Formula & Space group & System & Method & Remark & Mean atomic volume [Å3/atom] & observed \\
\hline
SrNiAgGa & R3m & - & GGA-PBEsol & - & 21 & - \\
TaPt2 & Immm & - & GGA-PBEsol & - & 16 & TaPt2 (Cmcm): volume 15.90 Å³/atom (diffraction) \\
cesium copper fluoride Cs$_3$CuF$_6$ & P$\bar{1}$ & under 6 GPa & HISS & - & 18 & - \\
scandium aluminum nitride ScAl$_2$N$_3$ & Imm2 & - & PET-OMat-S (machine-learned potential) & - & 12 & - \\
Cd6STe5 & C222 & - & r²SCAN & - & 33 & - \\
Cd$_5$HgS$_2$Te$_4$ & P3m1 & - & GGA-PBEsol & - & 31 & - \\
Cu$_2$PbSeTe$_2$ & Cmc2$_1$ & - & r²SCAN & - & 28 & - \\
AgCs$_2$CuPo$_2$ & P$\bar{4}$m2 & - & r²SCAN & - & 37 & - \\
intermetallic MoRuAl & I4mm & - & MS2 & - & 14 & - \\
magnesium lutetium nickel phosphide MgLuNi$_2$P$_2$ & P$\bar{3}$m1 & - & SevenNet-l3i5 (machine-learned potential) & - & 16 & - \\
thenardite-type Cd$_2$O$_4$Si & - & - & PET-MAD-S 1.6 (machine-learned potential) & - & 12 & - \\
AsHg$_2$P$_2$Pb$_2$Sb & C2 & - & SCAN+rVV10 & - & 29 & - \\
cubic pyrochlore Ca$_2$O$_7$Ta$_2$ & - & uniaxial [111] strain of -3% & HSE & - & 13 & unstrained Ca2O7Ta2 (Fd-3m): volume 12.67 Å³/atom (diffraction) \\
MgMn$_3$STe$_3$ & C2 & - & HISS & doubtful & 30 & - \\
MnFePt2Ni4 & C222 & - & r²SCAN & - & 12 & - \\
scheelite-type O$_4$ScV & I4$_1$/a & - & r²SCAN & - & 10 & O4ScV (I41/amd): volume 11.72 Å³/atom (diffraction) \\
ordered Ga$_{0.5}$Al$_{0.5}$N & R3m & (0001) in-plane biaxial strain of +2% & r²SCAN & - & 11 & - \\
intermetallic PdNi$_2$Al$_3$ & P4/mmm & - & HSE & - & 13 & - \\
elpasolite AgBiCl$_6$Cs$_2$ & - & - & PET-OMAD-S (machine-learned potential) & - & 30 & volume 31.43 Å³/atom (293 K, diffraction) \\
silver gallium selenide AgGaSe$_2$ & P$\bar{4}$m2 & - & LAK & - & 26 & AgGaSe2 (I-42d): volume 24.42 Å³/atom (diffraction) \\
AgHg2GaTe4 & I-42m & -2.4% biaxial strain in the (001) plane & LDA & - & 31 & - \\
ordered Cd$_{0.8}$Mg$_{0.2}$S & I$\bar{4}$m2 & - & r²SCAN+SOC & - & 25 & - \\
rock-salt BaO & - & under 4 GPa & LDA & - & 19 & - \\
ordered Sn$_{3.5}$Si$_{2.5}$C & R3m & - & r²SCAN+SOC & - & 23 & - \\
L12 NbRu$_3$ & Pm$\bar{3}$m & - & LDA & - & 14 & - \\
PbCl2-type CdF$_2$ & - & - & TM & - & 12 & CdF2 (Fm-3m): volume 13.03 Å³/atom (diffraction) \\
intermetallic CuInSn & P6$_3$mc & - & PET-OMat-S (machine-learned potential) & - & 22 & - \\
Ba$_5$CaO$_{18}$Sr$_2$Ta$_4$ & P$\bar{6}$ & - & r²SCAN & - & 16 & - \\
rhenium boride ReB$_2$ & R$\bar{3}$m & (10$\bar{1}$0) in-plane biaxial strain of +1.6% & r²SCAN & - & 9 & unstrained ReB2 (P63/mmc): volume 9.08 Å³/atom (diffraction) \\
intermetallic Ti$_2$WAl$_3$ & Cmmm & - & OFR2 & - & 15 & - \\
alpha-BrNTi & Pmmn & - & HSE06+D3(BJ) & - & 17 & volume 18.26 Å³/atom (diffraction) \\
magnesium mercury zinc telluride Mg$_2$HgZn$_2$Te$_5$ & R3m & - & GGA-PBEsol & - & 31 & - \\